Computed values

In₂AlAs₂Sb [P3m1, trigonal] (at p = 6 GPa) was studied in DFT-PBE (remark: without LO-TO splitting), where its highest phonon wavenumber at q = 0 (without LO–TO splitting) equals 364 cm^-1. Within MACE-MPA-0 (machine-learned potential), Sc₂ZnO₄ [R3m, rhombohedral] (remark: without LO-TO splitting) is found to have a highest phonon wavenumber at q = 0 (without LO–TO splitting) of 608 cm^-1. Ni₂PdSn [Fm3̄m, cubic] was studied in PET-OMat-S (machine-learned potential) (remark: without LO-TO splitting), where its highest phonon wavenumber at q = 0 (without LO–TO splitting) equals 211 cm^-1. InGa₃N₄ [P4̄3m, cubic] was studied in GFN1-xTB (tight binding) (remark: without LO-TO splitting), where its highest phonon wavenumber at q = 0 (without LO–TO splitting) equals 464 cm^-1. Within DFT-PBE, wurtzite InN [P63mc] (-0.75% biaxial strain in the (0001) plane) (remark: without LO-TO splitting) is found to have a highest phonon wavenumber at q = 0 (without LO–TO splitting) of 547 cm^-1. Measurements on InN (F-43m) find a highest zone-centre phonon of 457 cm⁻¹ (film, Raman scattering). Within DFT-PBEsol, zirconium nitride [P6₃/mmc, hexagonal] (+1% [0001] uniaxial strain, lateral dimensions fixed) (remark: without LO-TO splitting) is found to have a highest phonon wavenumber at q = 0 (without LO–TO splitting) of 625 cm^-1. Within DFT-PBEsol, InGaAlP3 [Imm2] (+3% biaxial strain in the (001) plane) (remark: without LO-TO splitting) is found to have a highest phonon wavenumber at q = 0 (without LO–TO splitting) of 404 cm^-1. Within DFT (r2SCAN), CaCuP [P6₃/mmc, hexagonal] (-1.5% [0001] uniaxial strain) (remark: without LO-TO splitting) is found to have a highest phonon wavenumber at q = 0 (without LO–TO splitting) of 300 cm^-1. TaVO₅ [I4mm, tetragonal] was studied in PET-MAD-S 1.6 (machine-learned potential) (remark: without LO-TO splitting), where its highest phonon wavenumber at q = 0 (without LO–TO splitting) equals 1011 cm^-1. 2H-tin disulfide [P3̄m1, trigonal] (under biaxial strain of +0.5% in the (0001) plane) was studied in MACE-MPA-0+D3(BJ) (machine-learned potential) (remark: without LO-TO splitting), where its highest phonon wavenumber at q = 0 (without LO–TO splitting) equals 316 cm^-1. When unstrained SnS2 (P-3m1) is measured, the highest zone-centre phonon is 339 cm⁻¹ (single crystal, room-temperature far-infrared reflectivity). MoZr₂N₃ [P3̄m1, trigonal] was studied in SevenNet-l3i5 (machine-learned potential) (remark: without LO-TO splitting), where its highest phonon wavenumber at q = 0 (without LO–TO splitting) equals 449 cm^-1. A two-dimensional crystal of WMoS₄ (+1% in-plane uniaxial strain perpendicular to the shortest lattice vector) was studied in PET-OMat-S (machine-learned potential) (remark: without LO-TO splitting), where its highest phonon wavenumber at q = 0 (without LO–TO splitting) equals 446 cm^-1. ZB gallium arsenide (under biaxial strain of -3% in the (001) plane) was studied in revPBE (remark: without LO-TO splitting), where its highest phonon wavenumber at q = 0 (without LO–TO splitting) equals 264 cm^-1. Experimentally, unstrained GaAs (F-43m) has a highest zone-centre phonon of 269.1 cm⁻¹ (polycrystal, 295 K, micro-Raman). Within PET-OMat-S (machine-learned potential), InSc₅N₆ [R32, rhombohedral] (remark: without LO-TO splitting) is found to have a highest phonon wavenumber at q = 0 (without LO–TO splitting) of 616 cm^-1. SrTi₂ZrO₆ [R32, rhombohedral] was studied in SevenNet-l3i5 (machine-learned potential) (remark: without LO-TO splitting), where its highest phonon wavenumber at q = 0 (without LO–TO splitting) equals 547 cm^-1. alpha-germanium telluride (-1.2% [0001] uniaxial strain) was studied in PET-MAD-S 1.6 (machine-learned potential) (remark: without LO-TO splitting), where its highest phonon wavenumber at q = 0 (without LO–TO splitting) equals 144 cm^-1. Experiment gives unstrained GeTe (rhombohedral, R3m) a highest zone-centre phonon of 122 cm⁻¹ (A1 mode, Raman).